Calculated properties

Compound  Space group  System  Theory  Remark  Result  experimental value
orthorhombic perovskite LaTmO3  -  -  r²SCAN  4f moments left out  net spin moment 0.00 μB per atom  -
tetragonal ordered Hf0.75Zr0.25O2  I-42m, no. 121  -  r²SCAN  -  net spin moment 0.00 μB per atom  -
trigonal Ti6Ga2N  P-3m1, no. 164  -  r²SCAN  -  formation energy from the elements -0.78 eV atom⁻¹  -
pyrochlore La2Hf2O7  Fd-3m  -  DD-r2SCANH with spin-orbit coupling  -  DD-r2SCANH minimum direct gap minus fundamental gap 0.00 eV  -
triclinic Cd15Be8RuO24  P1, no. 1  -  r2SCANh  -  theoretical E_gap 0.55 eV  -
Sr2SiS4  P21/m  -  DD-RSH-CAM  -  theoretical band gap energy E_g from DD-RSH-CAM 4.79 eV  optical gap 4.35 eV (roughly, the onset of absorption, at an unstated temperature, by diffuse reflectance, on a powder)
In24WAs7Te24  Cm  -  r2SCAN+rVV10  the magnetic order is undecided  net spin moment 0.02 μB per atom  -
Heusler Co2MnGe  -  (110) slab  RPBE  -  surface formation energy 1.71 J m-2  -